According to r2SCAN, GeO2 (space group Pccn) has a cell volume per atom of 16.1 Å³/atom. In experiments on GeO2 (P42/mnm), the volume is 9.20 Å³/atom (diffraction).

At the PBEsol level, HfZrGe2O8 (space group I-4) (-3% uniaxial strain along [001]) shows a computed band gap of 3.97 eV.

At the GFN1-xTB (tight binding) level, zinc-blende AlAs (space group F-43m) (-3% uniaxial strain along [111]) shows a cell volume per atom of 21.4 Å³/atom. Measurements on unstrained AlAs (F-43m) find a volume of 22.67 Å³/atom (diffraction).

At the PBE level, a sheet of WMoS4 (-1.5% uniaxial strain in its plane, at right angles to a shortest lattice vector) shows a lattice constant a of 3.201 Å, a length of lattice vector b of 5.445 Å, a mean nearest-neighbour (NN) spacing of 2.406 Å, a thickness t measured between outermost atomic centres of 3.145 Å, a smallest first-neighbour distance of sulfur of 2.402 Å and a distance from S to its farthest first-shell neighbor of 2.420 Å.

At the PBEsol level, PdAuPb4 (space group I422) (-2.4% biaxial strain in the (001) plane) shows an electronic density of states near the Fermi level (within about 0.2 eV) of 0.421 states/eV per atom.

According to PW91, a freestanding sheet of GeBi2Te4 has a lowest ω_opt(Γ) (< 0 if imaginary) of 24.69 cm-1.

At the PET-OMat-S (machine-learned potential) level, CuGe2SnTe5 (space group P3m1) (remark: doubtful: it includes the strain energy of another functional's geometry) shows a formation enthalpy of -0.07 eV atom⁻¹.

According to PET-OMat-S (machine-learned potential), hcp Zn (space group P63/mmc) (+2% uniaxial strain along [0001]) (remark: doubtful: it relaxed to a cell whose proportions differ from the given one's by over 8%; without LO-TO splitting) has a maximum zone-center phonon frequency (no LO-TO splitting) of 158 cm-1. In the lab, unstrained Zn (hcp, P63/mmc) shows a highest zone-centre phonon of 4.57 THz (80 K, Γ3+ mode).

According to PBE, rutile MoO2 (+3.6% uniaxial strain along [001]) has a total magnetic moment per atom of 0.67 μB per atom.

According to PBE, MnFeAl2 (space group P4/mmm) has a computed band gap of 0.00 eV.

At the PET-OMat-S (machine-learned potential) level, HfZr4N5 (space group R-3m) (+1% biaxial strain in the (0001) plane) shows an E_strain of 2.868 meV/atom and a mean biaxial stress (tension positive) of 3.796 GPa.

At the PBEsol0 level, diamond (C) shows a computed band gap of 6.47 eV. Experiment gives it a band gap of 5.5 eV (diamond).